Crystal, Symmetry, Case, Functional, Result, experiment
Ba2Bi2O7, C2/m, under biaxial strain of -3.6% in the (010) plane, GGA-PBEsol, electron effective mass m* 0.57 m₀, -
AlIn2N2P, P3m1, -, MACE-MPA-0 (machine-learned potential), B_0 97 GPa, -
zinc-blende GaN, F-43m, +1.6% uniaxial strain along [110], DFT-LDA, "directional harmonic mean hole mass ⟨1/m_h*⟩⁻¹ 0.384 m₀; strain-induced change in total energy 2.368 meV/atom; uniaxial stress (+ tensile, − compressive) 4.364 GPa", "unstrained GaN (zincblende, wurtzite): hole mass 0.6 m_e (300 K)"
Pb2SeS, P4/mmm, +0.75% biaxial strain in the (001) plane, TPSS, atomic volume 28.5 Å^3/atom, -
PbBPO5, P3121, under biaxial strain of +2.4% in the (10-10) plane, GGA-PBEsol, atomic volume 12.2 Å^3/atom, unstrained PbBPO5 (P3121): volume 11.55 Å³/atom (diffraction)
MnI2, C2/m, -, r²SCAN+rVV10, directional harmonic mean hole mass ⟨1/m_h*⟩⁻¹ 0.707 m₀; maximum spin magnetic moment on a single atom 4.618 Bohr magnetons, "MnI2 (CdI2 type, P-3m1): ordered moment 4.6 μB (for Mn, helimagnetic phase)"
TeAsCl, P3m1, -, PBEsol+D3, isotropic shear modulus μ (Hill approximation) 25.22 GPa; polycrystalline Young's modulus (Hill) 63.60 GPa; second-order elastic constant C11 95.87 GPa; second-order elastic constant C12 25.60 GPa; second-order elastic constant C13 29.21 GPa, -
PtWTe4, R-3m, -, r²SCAN+rVV10, D_calc 9.056 g/cm^3; mean nearest-neighbour distance 2.713 Å; cell parameter a 3.790 Å; length of lattice vector c 39.32 Å; avg. NN distance at the Te site (3 neighbors) 2.713 Å, -